Simulation summary

hexagonal titanium molybdenum nitride TiMoN2 (P-6m2, no. 187) (+0.8% biaxial strain in the (0001) plane) was studied in PBE, where its strain normal to the (0001) plane equals -0.298 %.
cubic thallium iridium fluoride Tl3IrF6 (Fm-3m, no. 225) was studied in SevenNet-l3i5 (machine-learned potential), where its formation energy equals -1.7 eV/atom.
Within PBEsol, Ni2P (Pnma) is found to have a density of 7.581 g/cm³, a mean distance to the nearest neighbour of 2.199 Å, a lattice constant a of 5.641 Å, a lattice constant b of 3.486 Å, a lattice constant c of 6.610 Å and a mean distance from the Ni site to its first shell of neighbours of 2.561 Å. In experiments on Ni2P (hexagonal, P-62m), the density is 7.33 g/cm³ (theoretical density).
orthorhombic Ag2SO4 (-1% biaxial strain in the (100) plane) was studied in r2SCAN, where its lattice constant a equals 5.648 Å, its lattice constant b equals 10.86 Å, its lattice constant c equals 12.39 Å, its density equals 5.448 g/cm³, its mean distance to the nearest neighbour equals 1.726 Å and its shortest distance from S to its first shell of neighbours equals 1.484 Å. Experimentally, Ag2SO4 (Fddd) has a = 5.796, b = 10.224, c = 12.667 Å (diffraction, on the paper's own axes). Experimentally, unstrained Ag2SO4 (orthorhombic, Fddd) has a density of 5.45 g/cm³.
Within HSE06@PBE, tetragonal lithium yttrium oxide LiYO2 (I41/amd, no. 141) (on the lattice of LiInO2) is found to have a calculated smallest direct gap of 5.984 eV.
Zr5C2N3 (C2/m) was studied in SevenNet-0 (machine-learned potential), where its bulk modulus equals 232 GPa.
rhombohedral cobalt nickel silicide Co2Ni3Si10 (R-3m, no. 166) (+0.8% biaxial strain in the (0001) plane) was studied in PBEsol, where its density of states within about 0.4 eV of the Fermi level equals 0.227 states/eV per atom, its energy relative to the unstrained cell equals 1.683 meV/atom and its mean in-plane stress, positive in tension equals 2.622 GPa.
Within PBE, orthorhombic hafnium zirconium titanium nitride HfZrTi2N4 (Cmme, no. 67) is found to have a formation energy of -1.7 eV/atom.
Within PBEsol, dhcp Al (P63/mmc, no. 194) (started as P63/mmc) (remark: doubtful) is found to have a mean Fermi velocity of 13.04 10⁵ m/s.
Within PBEsol, ilmenite-type MgSnO3 (R-3) (at 3 GPa) is found to have a lattice constant a of 5.247 Å, a lattice constant c of 13.98 Å, a density of 5.710 g/cm³, a mean distance to the nearest neighbour of 2.030 Å and a mean distance from the Mg site to its 6 nearest neighbours of 2.110 Å. When MgSnO3 (ilmenite, R-3) at ambient pressure is measured, a = 5.25, c = 14.09 Å (X-ray diffraction).
hcp Cu (P63/mmc, no. 194) was studied in PBEsol, where its volume equals 11 Å³/atom. In experiments on Cu (Fm-3m), the volume is 11.81 Å³/atom (diffraction).
Within rSCAN, orthorhombic ordered ZnGa1.75Al0.25 (Amm2, no. 38) (on the lattice of Au4Ga7Al) is found to have a density of states within about 0.4 eV of the Fermi level of 0.320 states/eV per atom.
SrMgS2 (P4/mmm) was studied in HSE06, where its calculated band gap equals 2.5 eV.
Within PBEsol, Zn3Bi2 (Pn-3m) is found to have a density of 7.577 g/cm³, a mean distance to the nearest neighbour of 2.796 Å, a lattice constant a of 6.457 Å and a mean distance from the Zn site to its 4 nearest neighbours of 2.796 Å.
monoclinic Zn3P2O8 (C2/c, no. 15) (-2.4% uniaxial strain along [001]) was studied in PBE, where its energy relative to the unstrained cell equals 1.121 meV/atom and its uniaxial stress, positive in tension equals -0.813 GPa.
BiIn2GaO6 (R3) was studied in vdW-DF2, where its hole mass (harmonic mean over directions) equals 2.844 m_e.
tetragonal GeSb2Se4 (I-4m2, no. 119) (at 3 GPa) was studied in PBEsol, where its lattice constant a equals 5.570 Å, its lattice constant c equals 10.94 Å, its density equals 6.185 g/cm³, its mean distance to the nearest neighbour equals 2.742 Å, its shortest distance from Ge to its first shell of neighbours equals 2.684 Å and its longest distance from Ge to its first shell of neighbours equals 2.786 Å.
L12 MnPd3 was studied in PBE, where its density equals 10.31 g/cm³, its mean distance to the nearest neighbour equals 2.773 Å, its lattice constant a equals 3.921 Å and its mean distance from the Pd site to its 12 nearest neighbours equals 2.773 Å.
wurtzite CdTe (P63mc, no. 186) was studied in SevenNet-l3i5+D3(BJ) (machine-learned potential), where its bulk modulus equals 41 GPa. Measurements on CdTe (F-43m) find a bulk modulus of 42.1 GPa.
trigonal Ga2NP (P3m1, no. 156) (at 2.5 GPa) was studied in PBEsol, where its lattice constant a equals 3.475 Å, its lattice constant c equals 5.808 Å, its density equals 5.043 g/cm³, its mean distance to the nearest neighbour equals 2.051 Å, its shortest distance from N to its first shell of neighbours equals 1.945 Å and its longest distance from N to its first shell of neighbours equals 2.076 Å.
rhombohedral NbSTe (R3m, no. 160) was studied in SCAN (remark: doubtful: it includes the strain energy of another functional's geometry), where its formation energy equals -0.8 eV/atom.
Within PBEsol, ScInN2 (P3m1) is found to have a formation energy of -1.0 eV/atom.
Within MACE-MPA-0 (machine-learned potential), rhombohedral PbSi5C4Ge2 (R3, no. 146) is found to have a bulk modulus of 97 GPa.
hexagonal KZn4SbO3 (P-6m2, no. 187) was studied in PBE, where its volume equals 19 Å³/atom.